Simulation summary

hexagonal close-packed Zn, ε_[112̄0] = +3.6%, uniaxial by rev-vdW-DF2 → volume 15.0 Å³ per atom; vs lab value: unstrained Zn (P63/mmc): volume 15.21 Å³/atom (diffraction)
SnPb₂Se₂Te (I4/mmm) by DFT-r2SCAN → volume 30.4 Å³ per atom
ZrSiC2 (R3m) by DFT-PBEsol → lowest optical phonon at the zone centre (negative if imaginary) -109.2 cm⁻¹
rock salt MgS (Fm3̄m) by DFT-PBEsol → calculated band gap 2.73 eV